{"formula": "ZnAs2", "sg": "Pna21", "case": "on the lattice of ZnP2", "xc": "r²SCAN", "remark": "without LO-TO splitting", "top zone-centre optical mode [cm^-1]": 352}
{"formula": "Sr3GaPO3", "sg": "P63/mmc", "xc": "HSE", "calculated direct gap E_g,dir [eV]": 1.586}
{"formula": "BaAuZnIn", "sg": "R3m", "xc": "HSE", "remark": "without LO-TO splitting", "top zone-centre optical mode [cm^-1]": 156}
{"formula": "Ni2STe", "sg": "#115", "xc": "r²SCAN", "remark": "without LO-TO splitting", "top zone-centre optical mode [cm^-1]": 410}
{"formula": "LaAgMg4In", "sg": "#123", "xc": "GGA-PBEsol", "remark": "doubtful: the cell and its end members may not have kept one structure", "ΔH_mix relative to LaAgIn5 (P4/mmm) and LaAgMg5 (P4/mmm) [meV per atom]": -103.4}
{"formula": "LiLa2FeO6", "sg": "#148", "xc": "HSE", "remark": "not the ground state", "lowest zone-centre optic mode frequency (negative when imaginary) [cm^-1]": 55.42}
{"formula": "rhombohedral Al4C3", "case": "-1.2% uniaxial strain along [11-20]", "xc": "GGA-PBEsol", "atomic volume [Å³/atom]": 11.4, "experiment": "unstrained Al4C3 (R-3m): volume = 11.42 Å³/atom (diffraction)"}
{"formula": "Nb2V2Au3", "sg": "P3m1", "xc": "GGA-PBEsol", "remark": "not the ground state", "polycrystalline P-wave velocity [km s⁻¹]": 4.349, "polycrystalline shear wave velocity [km s⁻¹]": 2.027, "elastic Debye temperature θ_D [K]": 267.2}
{"formula": "PbSn3Se4", "sg": "#65", "xc": "HISS+SOC", "calculated electronic band gap [eV]": 0.00}
{"formula": "Sc3S4", "sg": "C2/m", "xc": "SevenNet-l3i5 (machine-learned potential)", "compression modulus [GPa]": 58}
{"formula": "BaAl2Si2", "sg": "I4/mmm", "xc": "LDA", "remark": "doubtful: it includes the strain energy of another functional's geometry", "formation energy [eV/atom]": -0.35}
{"formula": "CuCdHgAs2O8", "sg": "#1", "xc": "HSE", "average distance between Hg and its 5 nearest neighbours [Å]": 2.328}
{"formula": "RbCaIrH6", "sg": "F-43m", "xc": "N12", "remark": "without LO-TO splitting", "top zone-centre optical mode [cm^-1]": 2037}
{"formula": "Hf4RuAl", "sg": "#97", "xc": "mBEEF", "atomic volume [Å³/atom]": 19.0}
{"formula": "CaInGeH", "sg": "P3m1", "xc": "LDA", "formation energy [eV/atom]": -0.41}
{"formula": "WGe2", "sg": "#139", "case": "-1% biaxial strain in the (001) plane", "xc": "HSE", "remark": "without LO-TO splitting", "top zone-centre optical mode [cm^-1]": 283}